DFT results

compound; symmetry; system; method; result; experiment
Ge2TeS; Pm; -; r²SCAN+rVV10; average volume per atom 25.2 Å³/atom; -
potassium hexafluorohafnate (K2HfF6); No. 164; -; r²SCAN0; magnetization M 0.00 μB/atom; -
Au5Sn4Sb; No. 166; -; r2SCAN; "transport spin polarization (negative if minority spins dominate) 0.00 %; minimum plasma frequency over all directions 7.71 eV; maximum directional plasma frequency ω_p,max 8.37 eV; ρλ product 9.1 10⁻¹⁶ Ω m²; resistivity times electron mean free path along the axis where the product is smallest 8.6 10⁻¹⁶ Ω m²; worst-axis ρλ product 10.2 10⁻¹⁶ Ω m²"; -
dihafnium nitride (Hf2N); No. 58; (111)-oriented surface; r2SCAN; work function 4.01 eV; -
Zr3TlS; No. 221; -; r2SCAN; formation energy per atom -0.53 eV/atom; -
AgBTeS; No. 9; -; HSE06; lattice thermal conductivity (LTC) along the highest-LTC direction, HSE06-BTE, 300 K 1.26 W/mK; -
Sc2O3; R-3c; -; HSE06; theoretical band gap 6.03 eV; Sc2O3 (Ia-3): optical gap 5.65 eV (polycrystal, Tauc analysis of the UV absorption edge)
La3InTe2; No. 71; -; HSE06; "κ-weighted median phonon MFP (HSE06, BTE, 300 K) 42.5 nm; proportion of heat-carrying phonon scattering due to 4-phonon interactions at 300 K (Peierls-Boltzmann equation, HSE06 hybrid functional) 11.1 %"; -
Mg2HgZn2Se5; No. 119; -; strained cells' stresses (r²SCAN+rVV10); longitudinal elastic constant supplied to AMSET 84 GPa; -
ordered AlTe0.5Se0.5; No. 160; -; r²SCAN+rVV10; magnetization M 0.00 μB/atom; -
NbVGeC; No. 164; -; r2SCAN; "electrical resistivity of a square nanowire 8 nm wide at 300 K (r2SCAN, with any SOC correction) 42.1 uOhm cm; Drude relaxation time at 300 K (r2SCAN, with any spin-orbit correction) 8.6 fs; phonon contribution to the resistivity at 77 K from Ziman's formula with the r2SCAN functional and any spin-orbit coupling (SOC) correction 2.92 uOhm cm; plasma energy ħω_p calculated with r2SCAN, including any SOC shift 4.32 eV; temperature coefficient of the phonon-limited resistivity at 300 K (r2SCAN, with any spin-orbit correction) 0.426 % per K; electrical resistivity anisotropy ratio (max/min) 1.49"; -
AgIn3As2S2; No. 115; -; r²SCAN+rVV10, quasi-harmonic to first order; thermal expansion coefficient along the c axis at 300 K calculated with r2SCAN 3.1 ppm/°C; -
TiSb2H; No. 160; -; optB86b-vdW; magnetization M 0.00 μB/atom; -
O'3-sodium nickel oxide; No. 12; -; the RPA on the spins' coupling (on r²SCAN+U's orbitals); RPA energy gain of ferromagnetic over antiparallel alignment -6 meV per magnetic atom; -
ordered Mg0.25Cd0.75S; No. 31; -; HSE06; "theoretical minimum direct energy gap 2.74 eV; theoretical energy gap including spin-orbit interaction 2.72 eV; density 4.11 g/cm³; energy above the lowest-energy combination of other phases 4 meV atom⁻¹"; -
CdZn2S3; No. 9; -; r²SCANh; magnetization M 0.00 μB/atom; -